| Formula | Symmetry | Case | Theory | Remark | Result | lab value |
|---|---|---|---|---|---|---|
| orthorhombic Hg3In2Mg3TlY3 | Imm2, orthorhombic | strained +1.5% in shear between [010] and [001] | MACE-MPA-0 (machine-learned potential) | - | energy difference ΔE with respect to the unstrained lattice 0.356 meV per atom; shear stress 0.318 GPa | - |
| CuClI | P21/m | - | rev-vdW-DF2 | without LO-TO splitting | highest-frequency Γ mode without LO–TO splitting 250 cm^-1 | - |
| orthorhombic Ti-Cd compound TiCd3 | Pmmn, orthorhombic | - | r2SCAN | - | crystallographic density D_x 8.013 g cm⁻³; ⟨d_NN⟩ 2.903 angstrom; unit cell dimension a 4.616 angstrom; lattice parameter b 5.963 angstrom; unit-cell edge length c 5.798 angstrom; average nearest-neighbor distance at the 12-coordinate Cd site 3.056 angstrom | - |
| trigonal Pt-Ir-Co compound Pt3Ir2Co5 | P3m1, trigonal | +1.5% (0001) biaxial strain | PBEsol | doubtful | energy difference ΔE with respect to the unstrained lattice 8.693 meV per atom | - |
| Hf2Co3Si4 | P-3m1 | - | r2SCAN | - | crystallographic density D_x 8.003 g cm⁻³; ⟨d_NN⟩ 2.333 angstrom; unit cell dimension a 3.862 angstrom; unit-cell edge length c 10.38 angstrom; average distance from the Co site to the atoms in its nearest-neighbour shell 2.369 angstrom | - |
| monoclinic BGa3P2Sb2 | Cm, monoclinic | strained +1.5% in shear between [100] and [010] | WC | - | density of states N(E) averaged over approximately E_F ± 0.2 eV 0.047 states/eV per atom | - |
| tetragonal calcium titanium trioxide | I4/mcm, tetragonal | -1.5% (001) biaxial strain | PBEsol | - | energy difference ΔE with respect to the unstrained lattice 5.331 meV per atom; average of the two in-plane principal stresses (tension taken as positive) -5.140 GPa | - |
| monoclinic La-Al-Cd compound La4Al3Cd | C2/m, monoclinic | - | rev-vdW-DF2 | - | E_f -0.4 eV atom⁻¹ | - |
| 1T-NbTe2 | P-3m1 | -0.8% uniaxial strain along [11-20] | PBEsol+D3(BJ)-ATM | - | calculated E_gap 0.0 eV | unstrained NbTe2 (C2/m): band gap = 0 eV (a metal, no gap) |
| triclinic Mg2SSe5Zn4 | P1, triclinic | - | vdW-DF | - | m_h* (harmonic average over directions) 0.370 mₑ | - |
| cubic molybdenum manganese iridium germanide MoMnIrGe | F-43m, cubic | uniaxial strain ε = +1% along [001] | PBEsol | doubtful | mean atomic volume 14 A^3/atom | - |
| Rh4Ni | R-3m | - | PET-OMat-S (machine-learned potential) | - | mean atomic volume 13 A^3/atom | - |
| carobbiite (potassium fluoride) | - | - | AM05 | - | mean atomic volume 19 A^3/atom | volume = 19.11 Å³/atom (diffraction) |
| Cd2FeHgTe4 | Pmm2 | - | PBEsol | - | total magnetic moment per atom 0.0 μB/atom | - |
| cubic Co-Rh-Al compound CoRhAl | F-43m, cubic | - | RPA@PBEsol | doubtful: it includes the strain energy of another functional's geometry | E_f -0.1 eV atom⁻¹ | - |
| MnF2 | P4/nbm | - | PBEsol | - | m_e* 0.54 mₑ | - |